formula & space group & system & theory & remark & mean atomic volume [A^3/atom] & measured \\
\hline
Ag8Ni & #139 & - & vdW-DF3-opt1 & - & 16.2 & - \\
WInO4 & #65 & +1% uniaxial strain along [010] & DFT-r2SCAN & - & 12.2 & - \\
Zr5Ru4In & #123 & -1.2% uniaxial strain along [100] & PET-OMAD-S (machine-learned potential) & - & 17.8 & - \\
PbZn3S2Se2 & #25 & - & DFT (LDA) & - & 23.2 & - \\
Hf3NbN & #221 & - & DFT-PBEsol & - & 17.1 & - \\
C10H12O8 & #2 & at 4 GPa & rVV10 & doubtful: the cell isn't fully relaxed & 8.1 & C10H12O8 (P-1) at ambient pressure: volume = 9.93 Å³/atom (295 K, diffraction) \\
Ti3Co3Ge2Si & #189 & - & DFT-PBEsol & - & 13.0 & - \\
PbFCl-type GdOCl & - & - & SevenNet-l3i5 (machine-learned potential) & - & 17.8 & - \\
Sc2Au2In3 & #12 & - & DFT-PBEsol & - & 21.3 & - \\
LuCuAl4Ge2 & #166 & - & DFT-r2SCAN & - & 18.3 & - \\
SnClI & #62 & +1% uniaxial strain along [010] & rev-vdW-DF2 & - & 31.1 & - \\
MgZrO3 & #99 & - & DFT-PBEsol & - & 13.9 & - \\
Y2ScInN & #123 & - & WC & - & 20.2 & - \\
ordered HgS0.6Se0.4 & #8 & - & SevenNet-0 (machine-learned potential) & - & 28.5 & - \\
YWAs3 & #11 & - & DFT-PBEsol & - & 29.4 & - \\
CrCo2 & #63 & -2% biaxial strain in the (001) plane & DFT-PBEsol & - & 9.9 & - \\
MoReS4 & #11 & at 2 GPa & rev-vdW-DF2 & - & 17.4 & - \\
ZrTaV4 & I212121 & - & PET-OMAD-S (machine-learned potential) & - & 15.3 & - \\
IrCoAl2 & #123 & - & DFT-PBEsol & - & 12.4 & - \\
SrCo3O4 & #65 & - & DFT-r2SCAN & - & 13.1 & - \\
ordered In0.4Al0.6P0.2As0.8 & #44 & +3% biaxial strain in the (001) plane & WC & - & 25.4 & - \\
Sn5Te6 & #166 & - & rev-vdW-DF2 & - & 32.2 & - \\
V2Cr3 & #139 & - & DFT-PBEsol & - & 11.7 & - \\
MnAl & #221 & spins parallel & DFT (LDA) & - & 11.9 & - \\
Mo6InSi & #123 & - & DFT-PBEsol & - & 15.4 & - \\
GdSc2ZnN & #123 & at 7.5 GPa & DFT-PBEsol & - & 17.0 & - \\
TiNi6Ge6 & P6/mmm & - & DFT-PBEsol & - & 12.8 & - \\
Sr3NbFe2S9 & #164 & - & OFR2 & - & 20.5 & - \\
NaLi2Rh3Te6 & #148 & - & MACE-MPA-0+D3(BJ) (machine-learned potential) & - & 21.9 & - \\
Co3Ni & #187 & -0.5% biaxial strain in the (0001) plane & rSCAN & - & 10.5 & - \\
ZrTiVN3 & P3m1 & - & DFT (LDA) & - & 9.7 & - \\
Mn13Fe3 & #38 & - & DFT-r2SCAN & doubtful & 14.7 & - \\